Calculated properties

Formula; Symmetry; System; Theory; Remark; Result; expt.
Fe3As; P6_3/mmc, No. 194; -; HSE03; -; total magnetic moment per atom 2.08 μB per atom; -
Sr2CeIrO6; P21/c; (010) surface, 11.7 Å film; DFT-PBEsol; -; total magnetic moment per atom 0.09 μB per atom; -
PtNi2; I4_1/amd, No. 141; -; DFT-r2SCAN; doubtful; average volume per atom 12.3 Å³ per atom; -
TiNiZnIn; F-43m; (110) surface, 4.4 Å film; WC; -; electronic density of states near the Fermi level (within about 0.2 eV) 0.998 states/eV per atom; -
CsHSe; -; film, in (100) orientation,, thickness: approx. 10 Å, indexing: ordered cell; PBEsol+D3(BJ); -; E_vac − E_CBM 0.97 eV; -
PbGaF5; C2/c, No. 15; -; HLE17; -; reciprocal of the direction-averaged inverse hole effective mass 2.875 m_0; -
ilmenite-type ZnSiO3; R-3; Cd substituting for Si, 1 in 14; DFT-HSE06; -; "computed widest gap in the density of states around EF 3.967 eV; computed highest occupied to lowest unoccupied eigenvalue gap 1.293 eV; cell spin magnetic moment 2 Bohr magnetons; maximum spin magnetic moment on a single atom 0.234 Bohr magnetons"; -
Mg4Zr4ZnCd; Cmmm, No. 65; -; SG4; -; formation energy per atom -0.06 eV per atom; -
RbIF; -; film, in (101) orientation,, approximately 8 Å thick, indexed in the ordered unit cell, with Na on the outermost Rb sites; optB88-vdW; -; E_vac − E_CBM 3.68 eV; -
ScCoC2; -; film, in (100) orientation,, ~12 Å thick, outermost Co replaced by Ir; DFT-HSE06; -; vacuum work function 4.29 eV; -
In3AlN4; Pc, No. 7; substitutional C on the N site (site 4 of 4), site fraction 1/16; DFT-HSE06; -; "computed highest occupied to lowest unoccupied eigenvalue gap 0.652 eV; cell spin magnetic moment 1 Bohr magnetons; maximum spin magnetic moment on a single atom 0.292 Bohr magnetons"; -
TaTiMoPt; I4/mmm, No. 139; -; PET-OMAD-S (machine-learned potential); -; average volume per atom 15.9 Å³ per atom; -
Li4SO3H4; Pm, No. 6; -; DFT-HSE06; -; formation energy per atom -1.39 eV per atom; -
PbTe2; I4/mcm, No. 140; (100) slab, 10.3-Å-thick slab; MS1; -; computed electronic band gap 0.00 eV; -
PdAl5; I4/mcm, No. 140; neutral N interstitial, Al-rich limit, 48-atom supercell; DFT-PBEsol; -; defect formation energy -1.41 eV; -
Ta4Pt5Zn; P4/mmm; -; DFT-PBEsol; -; average volume per atom 15.5 Å³ per atom; -
V2MoO6; P42/mnm; (101) surface, 8.1 Å film; WC; doubtful: it includes the strain energy of another functional's geometry; surface formation energy 1.24 J/m2; -
NaCd15O16; Im-3m, No. 229; -; DFT-PBEsol; -; electronic density of states near the Fermi level (within about 0.4 eV) 0.439 states/eV per atom; -
RbTl3Ta2S2Br10; Pmm2, No. 25; -; PET-MAD-S 1.6 (machine-learned potential); -; maximum zone-centre vibrational frequency of the computational cell 475.7 cm⁻¹; -
MgLa3Bi5; P6_3/mcm, No. 193; -; DFT-PBEsol; -; "a 9.709 angstrom; unit-cell parameter c 6.503 angstrom"; -
Mg3Y3Cu2Zn; P31m, No. 157; substitutional Ni on the Cu site, site fraction 1/6; DFT-r2SCAN; -; ΔE_sub -0.20 eV; -
Hf2S3Se; P3m1, No. 156; neutral S on the Se site, 24-atom supercell; HSE06+D3(BJ); -; "computed widest gap in the density of states around EF 1.534 eV; computed highest occupied to lowest unoccupied eigenvalue gap 1.534 eV"; -
Y3NiAl3; P-1, No. 2; -; DFT-PBEsol; -; "a 3.642 angstrom; b 5.962 angstrom; unit-cell parameter c 14.75 angstrom"; -
Ga7As5Sb2; Cm, No. 8; substitutional S on the Sb site (site 1 of 2), site fraction 1/6; DFT-HSE06; doubtful; ΔE_sub -0.12 eV; -
InGa2Al4N7; R3m, No. 160; -; DFT (LDA); -; "computed widest gap in the density of states around EF 1.357 eV; computed highest occupied to lowest unoccupied eigenvalue gap 1.357 eV"; -
HfTi2Fe3Ir3Ga3; Imm2, No. 44; -; DFT-HSE06; -; formation energy per atom -0.57 eV per atom; -
Y6Au5Sn; Cmmm, No. 65; -; rev-vdW-DF2; -; electronic density of states near the Fermi level (within about 0.4 eV) 0.725 states/eV per atom; -
Nb2Rh2InSb; I-42d; neutral Rh-on-In antisite, 24-atom cell; DFT-r2SCAN; -; "average outward displacement of the defect's nearest neighbors -0.023 angstrom; largest host-atom relaxation distance 0.074 angstrom"; -
TaPtCu4; F-43m, No. 216; -; DFT-HSE06; doubtful: the average over energy may be far from the value at the Fermi level itself, and can even change the other way; electronic density of states near the Fermi level (within about 0.4 eV) 0.332 states/eV per atom; -
Li20Ga4SeS15; Cm, No. 8; -; HSEsol; -; "computed widest gap in the density of states around EF 3.764 eV; computed highest occupied to lowest unoccupied eigenvalue gap 3.764 eV"; -
Bi2OS2; Cmme, No. 67; substitutional P on the S site (4-fold site), site fraction 1/12; HSE06+D3(BJ); doubtful: a missing or small moment may come from starting with too little spin, or none; "computed widest gap in the density of states around EF 0.835 eV; computed highest occupied to lowest unoccupied eigenvalue gap 0.000 eV; cell spin magnetic moment 0.000 Bohr magnetons; maximum spin magnetic moment on a single atom 0.000 Bohr magnetons"; undoped Bi2OS2 (tetragonal layered, CeOBiS2 type, P4/nmm): band gap = 0.99 eV (powder, diffuse reflectance)
MgZnS2; P-4m2; neutral S vacancy, under +1.5% of biaxial strain in the (001) plane, 32-atom cell; DFT-PBEsol; -; "computed widest gap in the density of states around EF 1.962 eV; computed highest occupied to lowest unoccupied eigenvalue gap 1.962 eV"; -